Within r²SCAN+D3(BJ)-ATM, Cu2InAlO4 [P-3m1] is found to have an average electron effective mass of 0.55 m_0. Within PBE, MnP-type NiSi [Pnma, orthorhombic] is found to have a volume per atom of 12 Å³/atom. In experiments on it, the volume is 12.15 Å³/atom (diffraction).